Computed values

N12 predicts that the (001) surface of intermetallic Ca2Ir2Al3 (space group C2/m) (film 12.8 angstroms in thickness) has a vacuum work function of 3.4 eV.

r²SCAN+SOC gives barium gold silicide (BaAu3Si) (space group P2_1/m) an average DOS within approximately ±0.4 eV of the Fermi level of 0.361 states/eV per atom.

DFT (r2SCAN) gives magnesium cadmium zinc sulfide (Mg3Cd3Zn2S8) (space group P-4) a lattice parameter a of 5.671 Å and a length of lattice vector c of 11.35 Å.

DFT-PBEsol gives Co2Fe6Ni2PdPt (space group Cm) a mean atomic volume of 12 Å3/atom.

DFT-PBEsol predicts that CdHg2ZnS4 (space group C2) has a mean atomic volume of 24 Å3/atom.

DFT (r2SCAN) predicts that a neutral gold vacancy defect (site 4 of 5) in intermetallic Au14AgAl (space group P4/mmm) (periodic cell with 32 atoms) has an average DOS within approximately ±0.4 eV of the Fermi level of 0.287 states/eV per atom.

rVV10 predicts that the (100) surface of intermetallic IrRh2Zn (space group I-4m2) (film 7.6 angstroms in thickness) has an average DOS within approximately ±0.2 eV of the Fermi level of 1.016 states/eV per atom.

As measured, BaV2O6 (C222) has a = 8.48, b = 12.61, c = 7.92 Å (synchrotron powder X-ray diffraction, on the paper's own axes). hybrid DFT (HSE06) predicts that BaV2O6 (space group C222) has a lattice parameter a of 8.469 Å, a cell parameter along the b axis of 12.75 Å and a length of lattice vector c of 7.955 Å.

Measurements on undoped CdCl2SSn (orthorhombic) find a band gap of 2.87 eV. r²SCAN0 gives selenium at the chlorine position in CdCl2SSn (space group Cmcm) (1 in every 12 substituted) a calculated width of the largest electronic gap close to EF of 2.719 eV, a net μ_spin per cell of 1 μ_B and a maximum site-projected spin moment of 0.251 μ_B.

DFT (LDA) predicts that a (001) film of Nb2W (about 10 Å thick, with Mo for the outermost Nb) has a calculated energy gap of 0.0 eV.

hybrid DFT (HSE06) predicts that Sc2Ni2GaSi (space group C2/m) has an average DOS within approximately ±0.4 eV of the Fermi level of 0.496 states/eV per atom and an energy of mixing ΔE_mix (reference states: ScNiGa and ScNiSi, both in space group Imma) of 9.432 meV atom⁻¹.

hybrid DFT (HSE06) gives As substituting for O (site 3 of 5) in K2MgH4Cr2O10 (space group P-1) (1 in 20) (remark: doubtful) a calculated width of the largest electronic gap close to EF of 1.429 eV.